Calculated properties

formula & symmetry & case & theory & remark & result & expt. \\
\hline
W$_{3}$MoFe$_{8}$ & P3m1, no. 156 & - & EAM (force field) & without LO-TO splitting & ω$_{max}$(Γ) 442 cm^-1 & - \\
ReSbBr & P-6m2 & - & r²SCAN & - & calculated bandgap energy 0.00 eV & - \\
Hf$_{3}$Pt & P6$_{3}$/mmc, no. 194 & at p = 10 GPa & GGA-PBEsol & - & lattice constant a 5.819 Å; lattice parameter c 4.923 Å; density 16.81 g/cm³; mean nearest-neighbor separation 2.843 Å; smallest first-neighbour distance of platinum 2.910 Å; first-shell Pt bond distance (max.) 2.952 Å & - \\
Pb$_{2}$TiRuO$_{6}$ & I4/m, no. 87 & - & GGA-PBE & - & calculated bandgap energy 0.00 eV & - \\
Sn$_{3}$SSe$_{2}$ & Immm, no. 71 & - & PET-MAD-S 1.6 (machine-learned potential) & - & atomic volume 26.5 Å³/atom & - \\
ZnAl & Fd-3m, no. 227 & constrained to the LiAl lattice & WC & - & average Fermi velocity 13.48 10⁵ m/s & - \\
tetragonal BaTiO$_{3}$ & P4mm, no. 99 & uniaxially strained by +1% along [001] & GGA-PBE & doubtful & lattice parameter c 4.223 Å & unstrained BaTiO3 (ferroelectric tetragonal perovskite, P4mm): a = 3.992, c = 4.036 Å (300 K) \\
W$_{2}$Mo$_{2}$S$_{7}$Se & Pm, no. 6 & -1.5% isotropic strain within the (001) plane & r2SCAN0 & - & calculated bandgap energy 2.16 eV & - \\
In2GaAlP4 & I-4 & -1% biaxial strain in the (100) plane & PBE0@PBE & - & calculated direct band gap 2.871 eV & - \\
CdSn3O4 & P4mm & - & PBE+D3(BJ) & - & harmonic mean of the directional hole effective masses 0.936 m_e & - \\
Ge$_{3}$Si$_{3}$N$_{8}$ & Pm, no. 6 & -1.5% isotropic strain within the (001) plane & MACE-MPA-0 (machine-learned potential) & - & atomic volume 11.4 Å³/atom & - \\
NiAs-type AlAs & P63/mmc & - & LAK & - & atomic volume 18.3 Å³/atom & AlAs (F-43m): volume = 22.67 Å³/atom (diffraction) \\
O3-NaNiO$_{2}$ & R-3m, no. 166 & - & r²SCAN & - & density of states within about 0.2 eV of the Fermi energy 0.492 states/eV per atom; average Fermi velocity 1.437 10⁵ m/s; spin polarization ratio near the Fermi energy 100 %; highest spin moment of any atom 0.946 Bohr magnetons & NaNiO2 (monoclinic Jahn-Teller distorted layered structure, C2/m): ordered moment = 1 μB (powder, for Ni, neutron diffraction) \\
In$_{2}$AlP$_{3}$ & I-4m2, no. 119 & - & PW91 & - & harmonic mean of the directional hole effective masses 0.199 m_e & - \\
LaYB$_{6}$C$_{6}$ & R3m, no. 160 & - & GGA-PBEsol & - & ΔH$_{f}$ -0.08 eV atom⁻¹ & - \\
YSc$_{2}$N$_{3}$ & C2/m, no. 12 & - & GGA-PBE & - & smallest first-neighbour distance of yttrium 2.378 Å; first-shell Y bond distance (max.) 2.381 Å & - \\